DFT results

In the lab, Ta2SrK2O7 (I4/mmm) shows a volume of 14.42 Å³/atom (diffraction). At the PBEsol level, Ruddlesden–Popper Ta2SrK2O7 shows an average volume per atom of 14.3 Å³/atom.
At the HISS level, cubic TlIrMnTa (F-43m, No. 216) shows an average volume per atom of 15.7 Å³/atom.
At the PBEsol level, monoclinic BiRb2SbO4 (C2, No. 5) shows an average volume per atom of 20.8 Å³/atom.
At the r2SCAN+rVV10 level, tetragonal Bi2Ag2O2SSe (P4mm, No. 99) shows an average volume per atom of 18.1 Å³/atom.
At the LDA level, tetragonal Ga4C2SSe (I-4, No. 82) shows an average volume per atom of 15.8 Å³/atom.
At the LDA level, orthorhombic Sc3Se2S (Immm, No. 71) (+2% uniaxial strain parallel to [001]) shows an average volume per atom of 18.7 Å³/atom.
In the lab, WPbO4 (I41/a) shows a volume of 15.28 Å³/atom (diffraction). According to r2SCAN+rVV10, scheelite-type WPbO4 has an average volume per atom of 14.8 Å³/atom.
At the HSE06+D3(BJ) level, ZrSn2S5Se (P3m1) (-1.6% biaxial strain in the (0001) plane) shows an average volume per atom of 21.6 Å³/atom.
At the HSE06 level, rhombohedral In4HgAs4Te (R3m, No. 160) shows an average volume per atom of 29.7 Å³/atom.
According to PBEsol, rhombohedral Mg2B (R-3m, No. 166) has an average volume per atom of 15.7 Å³/atom.
At the HSE06 level, cubic AgAl5Se8 (F-43m, No. 216) shows an average volume per atom of 21.8 Å³/atom.
At the HSE06+D3 level, trigonal AlInSeS (P3m1, No. 156) shows an average volume per atom of 25.9 Å³/atom.
At the r2SCAN level, rhombohedral LuCsS2 (R-3m, No. 166) shows an average volume per atom of 27.9 Å³/atom.
In the lab, ZrN (Fm-3m) shows a volume of 11.99 Å³/atom (diffraction). At the HSE06 level, hexagonal ZrN (P-62m, No. 189) shows an average volume per atom of 13.0 Å³/atom.
According to PBEsol, orthorhombic Al3Pd6NbTa2 (Cmmm, No. 65) has an average volume per atom of 14.9 Å³/atom.
According to r2SCAN, hexagonal Ga3Co2Ti3 (P-62m, No. 189) has an average volume per atom of 14.2 Å³/atom.
In the lab, Li3As (P63/mmc) shows a volume of 16.27 Å³/atom (diffraction). According to MS0, cubic Li3As (Fm-3m, No. 225) has an average volume per atom of 13.7 Å³/atom.
According to LDA, rhombohedral Zn3Pb2S2Te3 (R3m, No. 160) has an average volume per atom of 29.6 Å³/atom.
According to r2SCAN, Sn2Ge3Si3 (Pm) has an average volume per atom of 24.4 Å³/atom.
According to optB88-vdW, cubic InZnCuTi (F-43m, No. 216) has an average volume per atom of 16.1 Å³/atom.
When NbLiO3 (R3c) is measured, the volume is 10.62 Å³/atom (293 K, diffraction). According to HSE06, tetragonal NbLiO3 (P4mm, No. 99) has an average volume per atom of 12.4 Å³/atom.
According to PBEsol, BaCa3Ag4Sn4 (C2) has an average volume per atom of 25.1 Å³/atom.
At the r2SCAN level, rhombohedral Al7As2Sb5 (R3m, No. 160) (+2% uniaxial strain parallel to [11-20]) shows an average volume per atom of 27.8 Å³/atom.
Experimentally, LaAlO3 (Pm-3m) has a volume of 11.11 Å³/atom (diffraction). According to PBEsol, LaAlO3 (P63/mmc) has an average volume per atom of 13.4 Å³/atom.
According to vdW-DF3-opt2, orthorhombic InCuSSe (I212121, No. 24) (-2.25% uniaxial strain parallel to [001]) has an average volume per atom of 22.8 Å³/atom.
According to SevenNet-l3i5 (machine-learned potential), rhombohedral Nb2Mg3 (R-3m, No. 166) has an average volume per atom of 21.1 Å³/atom.
At the HSE06 level, tetragonal ZnNa2SiTe4 (I-4, No. 82) shows an average volume per atom of 33.2 Å³/atom.
At the rev-vdW-DF2 level, YAgSn (F-43m) shows an average volume per atom of 25.0 Å³/atom.
According to HSE06, trigonal Ga2ZnIr2Mg (P-3m1, No. 164) has an average volume per atom of 14.5 Å³/atom.
At the PBEsol level, orthorhombic AlIn3P3As (Amm2, No. 38) ((010) biaxial strain, ε = -1.2%) shows an average volume per atom of 24.3 Å³/atom.
According to HSE06, orthorhombic MgCd2S2Te (Imm2, No. 44) has an average volume per atom of 27.6 Å³/atom.
At the r2SCAN level, trigonal Nb2TaTiC2 (P3m1, No. 156) shows an average volume per atom of 13.8 Å³/atom.